DFT results

With DFT-r2SCAN, we obtain for a Ta₂MoPd(110) slab [No. 123] (film thickness 11.4 Å) (remark: doubtful) a mean density of states in a window of roughly ±0.2 eV centred on EF of 0.696 states/eV per atom.

With DFT-r2SCAN, we obtain for a Ti₂NbVO₈(010) slab [No. 44] (film thickness 9.8 Å) a mean density of states in a window of roughly ±0.2 eV centred on EF of 0.108 states/eV per atom, a near-EF spin polarization of 98.13 % and a largest single-site spin moment (m_max) of 1.495 Bohr magnetons.

With PET-OMAD-S (machine-learned potential), we obtain for a Ca₂MgAg₃(10-10) slab [No. 164] (film thickness 4.3 Å) a surface energy per unit area of 0.74 J/m².

With DFT-HSE06, we obtain for Cd substituting for In (next to 4 In and 2 Se) in In2Se [C2/m] (1 in 16) a mean density of states in a window of roughly ±0.4 eV centred on EF of 0.154 states/eV per atom.

Calculations on Ca₂Pd₃Si [No. 166] with AM05 yield a mean density of states in a window of roughly ±0.4 eV centred on EF of 0.372 states/eV per atom.

With DFT-PBEsol, we obtain for In₂SnS [No. 122] (remark: without LO-TO splitting) a highest phonon wavenumber at q = 0 (without LO–TO splitting) of 227 cm⁻¹.

With v2-sregTM, we obtain for a two-dimensional crystal of NbW₃S₈ [No. 6] (number of layers: 1) a mean density of states in a window of roughly ±0.2 eV centred on EF of 0.287 states/eV per atom.

Calculations on a Ti₃Sb(111) slab [No. 221] (film thickness 9.5 Å) with DFT-PBEsol yield an E_vac − EF of 4.17 eV.

Calculations on CrMoCN [No. 156] with MACE-MPA-0 (machine-learned potential) (remark: without LO-TO splitting) yield a highest phonon wavenumber at q = 0 (without LO–TO splitting) of 634 cm⁻¹.

With DFT-PBEsol, we obtain for a MnPt₂Cu₆(100) slab [No. 12] (film thickness 10.5 Å) (remark: not the ground state) an average nearest-neighbour interatomic distance of 2.522 Å, a separation of the film's two opposite outermost atomic planes of 9.721 Å and a closest atom–atom distance of 2.492 Å.

With r2SCAN+D3(BJ), we obtain for a RbZnP(11-20) slab [No. 187] (film thickness 6.1 Å) a surface energy per unit area of 0.63 J/m².

With DFT-HSE06, we obtain for a PdAu₂(11-20) slab [No. 166] (film thickness 8.5 Å) an E_vac − EF of 4.93 eV.

With r2SCAN+rVV10, we obtain for tetragonal Sr₂CoMoO₆ (remark: doubtful: it includes the strain energy of another functional's geometry) a heat of formation of -2.62 eV per atom. As measured, it has a formation enthalpy of -2423 kJ/mol (powder, 298.15 K, drop solution calorimetry).

Calculations on a Ta₃V₃Rh₂(10-10) slab [No. 155] (film thickness 10.0 Å) with DFT-HSE06 (remark: doubtful: it includes the strain energy of another functional's geometry) yield a surface energy per unit area of 3.12 J/m².

Calculations on the (010) surface of SrTeO4 [P2/c] (12.1 Å film) with HISS+SOC yield a theoretical electronic band gap of 4.82 eV.

Calculations on Sr2TeBr2 [P-3m1] with HSE06+D3(BJ) yield a theoretical largest spacing between adjacent energy levels near the Fermi level of 3.743 eV and a theoretical electronic gap between occupied and empty levels of 3.743 eV.

Calculations on substitutional Sn on the Ga site (SnGa) (site 2 of 2) in Ga₂AlB₂As₅ [No. 160] (1 out of 6) with DFT-r2SCAN yield an energy of substitution of 1.98 eV.

With MACE-MPA-0 (machine-learned potential), we obtain for substitutional Cd on the Al site (CdAl) in In₃GaAl₂N₆ [No. 5] (1 out of 8) an energy of substitution of 4.38 eV.

Calculations on Na₂CdTiO₄ [No. 82] with DFT-PBEsol yield a cell volume per atom of 14.9 Å³ per atom.

With DFT-r2SCAN, we obtain for substitutional S on the I site (SI) in vacancy-ordered double perovskite Cs₂TeI₆ (1 out of 24) a theoretical largest spacing between adjacent energy levels near the Fermi level of 1.384 eV and a theoretical electronic gap between occupied and empty levels of 0.000 eV. When undoped Cs2TeI6 (Fm-3m) is measured, the optical gap is 1.59 eV (approximate, UV-visible diffuse reflectance).

With DFT-r2SCAN, we obtain for Pb5Sn2S7 [P-1] (remark: doubtful: so small a gap may close between the k-points) a theoretical electronic band gap of 0.09 eV.

Calculations on Ti₂Ni₂GaBi [No. 122] with DFT-PBEsol yield a cell volume per atom of 16.4 Å³ per atom.

Calculations on a MnFeS₃(010) slab [No. 11] (film thickness 6.5 Å) with DFT-HSE06 yield a theoretical electronic band gap of 0.00 eV.

Calculations on a two-dimensional crystal of ScTaO₄ [No. 10] (3L) with HISS+SOC yield an IP of 9.80 eV.

With r2SCAN+SOC, we obtain for substitutional Pb on the Ta site (PbTa) in TaW [No. 129] (1 out of 16) (remark: doubtful: it includes the strain energy of another functional's geometry) an energy of substitution of 2.28 eV.

Calculations on a BaPd₂Al₅(010) slab [No. 71] (film thickness 11.0 Å) with MACE-MPA-0 (machine-learned potential) yield a surface energy per unit area of 0.95 J/m².

With DFT-r2SCAN, we obtain for Y₄Ir₂Pd [No. 166] a lattice parameter along the a axis of 4.833 Å and a lattice parameter c of 23.67 Å.

With DFT-PBEsol, we obtain for the (10-10) surface of GaAl2C [P63/mmc] (7.9 Å film) (remark: doubtful) an E_vac − EF of 4.20 eV.

With r2SCAN+rVV10, we obtain for SrRhPdP₂ [No. 119] a heat of formation of -0.91 eV per atom.

With DFT-r2SCAN, we obtain for ZrFe4Ge2 [P42/mnm] (remark: doubtful) a cell volume per atom of 14.2 Å³ per atom.

With r2SCAN+SOC, we obtain for substitutional Ga on the Mg site (GaMg) in Ca₂MgO₃ [No. 164] (1 out of 4) a theoretical largest spacing between adjacent energy levels near the Fermi level of 2.796 eV and a theoretical electronic gap between occupied and empty levels of 0.045 eV.

With DFT-PBEsol, we obtain for a neutral He interstitial in UIrSi [Pnma] (24-atom cell) a largest atomic shift in the host crystal of 0.360 Å.